DFT results

formula  symmetry  system  functional  calculated E_gap [eV]  measured
Mg₃NbAu₄  P4/mmm, #123  -1% isotropic strain within the (001) plane  revTPSS  0.00  -
mitrofanovite Pt₃Te₄  R3̄m, #166  -  r2SCAN+rVV10  0.00  band gap 0 eV (trigonal layered mitrofanovite, metallic, no gap)
Ba₂Li₂STeF₂  P4mm, #99  -  r2SCAN+rVV10  3.11  -
C₂H₃P  Cmc2₁, #36  under 4.5 GPa pressure  rVV10  2.33  -